Computed values

## orthorhombic MnFe$_3$B$_2$ [Amm2]
r²SCAN results
formation energy: -0.25 eV per atom

## trigonal Nb$_4$Tc$_2$O$_{17}$ [P321]
r²SCAN results
mean atomic volume: 15.6 Å^3/atom

## AgCuO2 [C2/m]
HSE06 results
computed VBM–CBM gap: 1.11 eV

## trigonal Zr$_2$CO$_2$ [P$\bar{3}$m1]
r2SCAN+rVV10 results
theoretical density: 6.30 g/cc
E$_{compound}$ − E$_{competing}$ phases: 136 meV atom⁻¹
cohesive energy: 7.63 eV per atom

## monoclinic Cu$_4$Si$_3$ [P2$_1$/m]
r²SCAN results
theoretical density: 5.69 g/cc
E$_{compound}$ − E$_{competing}$ phases: 58 meV atom⁻¹
cohesive energy: 4.23 eV per atom
D(E$_F$): 0.22 per eV per atom

## orthorhombic Pb$_2$F$_3$ [Pmc2$_1$]
r2SCAN+rVV10 results
theoretical density: 9.02 g/cc
E$_{compound}$ − E$_{competing}$ phases: 22 meV atom⁻¹
cohesive energy: 4.08 eV per atom
D(E$_F$): 0.05 per eV per atom

## rhombohedral manganese metagermanate [R3c]
r²SCAN results
stabilization energy of the best altermagnetic state over the best non-altermagnetic state: -7.4 meV per magnetic atom

## rhombohedral CuMgMo$_2$N$_3$ [R$\bar{3}$m]
r²SCAN results
formation energy: -0.58 eV per atom

## monoclinic ordered CuSe$_{0.2}$S$_{0.8}$ [C2/m]
r2SCAN+rVV10 results
magnetic moment: 0.00 μB per atom

## GaSb3O6 [P-1]
r2SCAN+rVV10 results
mean atomic volume: 16.0 Å^3/atom

## orthorhombic Sc$_3$PtC$_4$ [Immm]
r²SCAN results
computed VBM–CBM gap: 0.00 eV

## trigonal Nb$_6$Mn$_6$ZnGaSi$_4$(11$\bar{2}$1) [P3]
r²SCAN results
surface energy σ: 2.37 J m⁻²

## tetragonal LaCuAl$_3$ [I4mm]
r²SCAN results
shear modulus μ: 58 GPa
tensile modulus: 141 GPa

## monoclinic silica [P2/m]
r²SCAN results
computed lowest direct bandgap: 6.82 eV
measured: SiO2 (P42/mnm): optical gap 8.75 eV (single crystal, 290 K, optical absorption threshold)

## hexagonal CaBe$_3$O$_4$ [P$\bar{6}$2c]
r²SCAN results
mean atomic volume: 9.8 Å^3/atom

## RbNa(NO3)2 [Pc]
r²SCAN results
computed VBM–CBM gap: 3.70 eV